Computed values

formula	symmetry	theory	calculated E_gap [eV]	expt.
thallium yttrium oxide TlY₃O₆	Ia3̄	hybrid DFT (HSE06)	2.8	-
Ag2HgGeSe4	I-4	HSE06 with spin-orbit coupling	0.7	-
calcium zirconium oxide Ca₂Zr₃O₈	R3̄m	hybrid DFT (HSE06)	5.3	-
NaW₄Si₈N₁₆	P6̄m2	DFT (r2SCAN)	0.0	-
cobalt(II) phosphate	Cmce	hybrid DFT (HSE06)	4.0	-
bismuth gold telluride Bi₄AuTe₃	R3̄m	r²SCAN+rVV10	0.0	-
barium calcium nitride BaCa₂N₂	P3̄m1	hybrid DFT (HSE06)	2.1	-
technetium phosphide Tc₃P	I4̄	DFT (r2SCAN)	0.0	-
Hf5Pt2Cu3In3Sn2	C2	hybrid DFT (HSE06)	0.2	-
silicon dioxide	I4̄3m	DFT (r2SCAN)	6.5	SiO2 (amorphous, fused silica): band gap 9.0 eV (298 K)
cadmium thiogallate	C2	HSEsol	2.9	CdGa2S4 (I-4): band gap 3.44 eV
Sc₂HfC₂Bi₂	R3̄m	r²SCAN+D4	0.0	-
Cs-Sc-Ir-Sn compound CsSc₄Ir₂Sn₂	P4/mmm	DFT (r2SCAN)	0.0	-
lithium iridium oxide LiIrO₂	R3̄m	hybrid DFT (HSE06)	3.3	-
SrLaYScO₅Cl	Pcca	r²SCAN+rVV10	4.5	-
Ga₃₂As₈P₂₃N	I4̄2m	r²SCANh	1.6	-
Ba₈Sr₇Ca₈EuMo₈O₄₈	P1	hybrid DFT (HSE06)	0.8	-
Li₂CdSiS₄	P4̄2₁m	DFT (r2SCAN)	3.2	Li2CdSiS4 (orthorhombic, Pmn21): band gap 3.76 eV
Na₂Lu₄Si₈PN₁₇	P1	DD-r²SCANH with spin-orbit coupling	4.5	-
Ba3Zn3(TeO6)(PO4)2	P321	r²SCAN+rVV10	3.7	-
magnesium hafnate	Pnma	hybrid DFT (HSE06)	6.1	-
InGa14Sb3As12	I-4	G0W0 with spin-orbit coupling	1.1	-
thallium titanium tantalum oxide TlTiTaO₆	P2₁/c	r²SCAN+U	3.0	-
niobium gold boride Nb₂AuB₃	Cmcm	DFT (r2SCAN)	0.0	-